DFT results

At the PET-MAD-S 1.6+D3(BJ) (machine-learned potential) level, Hg3Bi2S2Cl8 (space group C2/m) (-0.8% biaxial strain in the (100) plane) shows a V/N of 26.4 Å³ per atom. Experimentally, unstrained Hg3Bi2S2Cl8 (C2/m) has a volume of 26.40 Å³/atom (293 K, diffraction).
At the rMS-RPBEl level, Pb2CdSnTe4 (space group Cmmm, orthorhombic) shows an optical reflectance for 589 nm light of 67.09 %, a real part of the complex refractive index at 589 nm of 5.172, a 589 nm extinction coefficient of 4.977, a real part of the complex refractive index at 193 nm of 1.396 and a 193 nm extinction coefficient of 1.748.
At the r2SCAN+D3(BJ) level, C6H10O3 (space group P32) (at 6 GPa) shows a wavenumber of the lowest-lying optical phonon at the Brillouin zone centre (negative if imaginary) of 56.45 1/cm.
At the DFT-LDA level, Zr2N2Te (space group Immm, orthorhombic) (biaxially strained by +3% in the (001) plane) shows a V/N of 19.3 Å³ per atom.